First-principles data

1. TiTaRu2 (P4/mmm), -1% uniaxial strain along [001]: PET-OMat-S (machine-learned potential) lowest optical phonon at the zone centre (negative if imaginary) 127.6 cm⁻¹
2. intermetallic CuNiSn2 (P-3m1, #164): revTPSS density of states within about 0.2 eV of the Fermi level 0.397 states/eV per atom, mean Fermi velocity 8.598 10⁵ m/s
3. beta-Ag2Te (P21/c): DFT-PBE shortest distance from Ag to its first shell of neighbours 2.868 Å, longest distance from Ag to its first shell of neighbours 3.188 Å
4. indium aluminum sulfide (InAlS3) (Cm, #8): revPBE+D3(BJ) computed smallest direct gap 1.993 eV
5. Al2TaPO8 (P2, #3): PET-OMAD-S (machine-learned potential) volume 9 Å³ per atom
6. C15 LuNi2, -0.8% uniaxial strain along [001]: PET-OMAD-S (machine-learned potential) volume 14 Å³ per atom; vs experimental value: unstrained LuNi2 (Fd-3m): volume = 14.81 Å³/atom (diffraction)
7. antifluorite Mg2Sn (Fm-3m): DFT-r2SCAN volume 26 Å³ per atom; vs experimental value: volume = 25.80 Å³/atom (diffraction)
8. intermetallic MoTa2 (P-3m1, #164), on the lattice of NbTa2: DFT-PBE density of states within about 0.2 eV of the Fermi level 1.045 states/eV per atom
9. bismuth iron aluminum oxide (Bi2FeAlO6) (Amm2, #38): DFT-PBEsol (remark: not the ground state; doubtful: the cells may be in different spin or electronic states, so their differences needn't come from the stated change) lattice constant a 7.740 Å, lattice constant b 5.359 Å, lattice constant c 5.553 Å, density 8.606 g/cm³, mean distance to the nearest neighbour 1.935 Å
10. cadmium sulfide (P6_3mc, #186), +3.6% shear strain between [11-20] and [1-100]: HSE06@PBE computed smallest direct gap 1.857 eV; vs experimental value: unstrained CdS (sphalerite, F-43m): band gap = 2.42 eV (298 K)
11. In3As2Sb (P3m1, #156): DFT-PBEsol (remark: doubtful: the k-mesh, or the interpolation on it, may be too coarse) longitudinal speed of sound in a polycrystal 3.726 km/s, transverse speed of sound in a polycrystal 1.931 km/s, elastic Debye temperature 206.3 K
12. δ2-molybdenum mononitride, +1.5% shear strain between [0001] and [11-20]: DFT-PBEsol mean distance to the nearest neighbour 2.143 Å, shortest distance from N to its first shell of neighbours 2.143 Å, longest distance from N to its first shell of neighbours 2.171 Å
13. indium aluminum gallium oxide (InAlGa2O6) (Cm, #8), +3.6% uniaxial strain along [100]: r²SCAN0 computed band gap 4.9 eV
14. Na3AsS4 (P-43m): DFT-PBEsol (remark: doubtful) hole mass (harmonic mean over directions) 4.407 m_e
15. calcium hafnium nickel silicide (CaHfNi4Si4) (C2/m, #12), +1% uniaxial strain along [100]: PET-OMat-S (machine-learned potential) volume 14 Å³ per atom
16. MoTaS2Se2 (P-6m2): DFT-PBE (remark: doubtful: it includes the strain energy of another functional's geometry) formation energy -0.9 eV per atom